{"formula": "Ge11C", "sg": "P3m1", "xc": "r2SCAN", "unit-cell parameter a [Å]": 3.908, "unit-cell parameter c [Å]": 19.14, "crystallographic density Dx [g/cc]": 5.320, "average distance from each atom to its closest neighbor [Å]": 2.338, "shortest C–neighbor distance in the first coordination shell [Å]": 1.988, "maximum first-shell bond length around carbon [Å]": 1.988}
{"formula": "cubic ReO3", "case": "[001] axis strained uniaxially by +2%", "xc": "PBEsol", "average volume per atom [A^3/atom]": 14, "experimental value": "unstrained ReO3 (Pm-3m): volume = 13.02 Å³/atom (diffraction)"}
{"formula": "CuGaS2", "sg": "P3m1", "xc": "r2SCAN", "remark": "doubtful: it includes the strain energy of another functional's geometry", "formation energy [eV/atom]": -0.6}
{"formula": "InB5N6", "sg": "R32", "xc": "PBE+D3(BJ)", "crystallographic density Dx [g/cc]": 3.474, "average distance from each atom to its closest neighbor [Å]": 1.518, "unit-cell parameter a [Å]": 4.651, "unit-cell parameter c [Å]": 19.36, "average distance from the In site to its 3 nearest neighbors [Å]": 1.940}
{"formula": "Cd2ZnTe3", "sg": "Cc", "xc": "PBE+D3", "remark": "doubtful: it includes the strain energy of another functional's geometry", "energy relative to the ordered Imm2 structure [meV per atom]": -1.428}
{"formula": "WMoS2Se2", "sg": "P3m1", "xc": "PBE+D3(BJ)", "static k value": 13}
{"formula": "BaLaFe2O6", "sg": "Fm-3m", "xc": "PBEsol", "magnetization M [μB/atom]": 0.7}
{"formula": "MgSnN2", "sg": "R3m", "xc": "MACE-MPA-0 (machine-learned potential)", "polycrystalline shear modulus in the Voigt-Reuss-Hill approximation [GPa]": 56.63, "Young's modulus (Voigt–Reuss–Hill average) [GPa]": 148.2, "elastic stiffness constant C11 [GPa]": 219.8, "elastic stiffness constant C12 [GPa]": 91.66, "elastic stiffness constant C13 [GPa]": 70.18, "elastic stiffness constant C33 [GPa]": 258.3}
{"formula": "Al3PAsSb", "sg": "P3m1", "case": "[11-20] axis strained uniaxially by +2%", "xc": "PBE", "average volume per atom [A^3/atom]": 25}
{"formula": "MnPdGe", "sg": "P-62m", "xc": "MACE-MPA-0 (machine-learned potential)", "remark": "doubtful: it relaxed to a cell whose proportions differ from the given one's by over 8%", "formation energy [eV/atom]": -0.3}
{"formula": "ordered W0.5Mo0.5Co3", "sg": "P-6m2", "xc": "MS2", "remark": "doubtful: it includes the strain energy of another functional's geometry", "formation energy [eV/atom]": -0.1}
{"formula": "YScIn2N4", "sg": "Pmm2", "case": "[100] axis strained uniaxially by +0.8%", "xc": "PBE", "remark": "doubtful", "hole effective mass (harmonic mean over directions) [m₀]": 0.708}
{"formula": "wurtzite InN", "sg": "P63mc", "case": "-2.25% biaxial strain in the (10-10) plane, other dimensions held", "xc": "PBEsol", "calculated band gap [eV]": 0.0, "experimental value": "unstrained InN (wurtzite, P63mc): band gap = 0.7 eV (298 K, approximate)"}
{"formula": "anatase TiO2", "xc": "LDA", "average volume per atom [A^3/atom]": 11, "experimental value": "volume = 11.36 Å³/atom (diffraction)"}
{"formula": "Hf2MoN3", "sg": "Immm", "xc": "PBE", "average volume per atom [A^3/atom]": 11}
{"formula": "Ti2MoNbRu4", "sg": "Pmmm", "case": "-1.2% isotropic strain within the (100) plane", "xc": "PBE", "density of electronic states g(E) within roughly 0.2 eV on either side of the Fermi level [states/eV per atom]": 0.857, "energy relative to the unstrained structure [meV per atom]": 5.460, "half-trace of the in-plane stress tensor (compression negative) [GPa]": -4.815}